Compound; Space group; experimental value; Functional; Resistivity at 300 K [μΩ cm]
LaPtAuGa2; P4/nmm; -; r2SCAN; 42.0
Mg2TiRh5B2; P4/mbm; -; r2SCAN; 15.0
TiNb5Ir2; P-4m2; -; PBEsol+SOC; 26.0
Ti₂AlC MAX phase; -; resistivity = 36 μΩ cm (295 K); r2SCAN; 11.0
NiGe₂; Cmce; -; r2SCAN; 17.0
Li₂IrIn; F4̄3m; -; r2SCAN; 7.7
SrGaSn; P6₃/mmc; -; PBEsol+SOC; 56.0
rock-salt TaC; Fm3̄m; resistivity = 25 μΩ cm (cubic (A1)); PBEsol+SOC; 15.0
ScPdZn; Cmcm; -; r2SCAN; 17.0
L12 ScPt₃; Pm3̄m; -; PBEsol+SOC; 17.0
Hf₂Ni; I4/mcm; -; PBEsol+SOC; 160.0
Sr2PdAu3Al4; P-4m2; -; r2SCAN; 26.0
YMgAlGe₂; P3m1; -; r2SCAN; 62.0
GdRh₂B₂C; I4/mmm; -; PBEsol; 18.0
Ir₂HfAl; I4/mmm; -; r2SCAN; 12.0
Ba₂PtIrN₂; Pmmm; -; r2SCAN; 5.4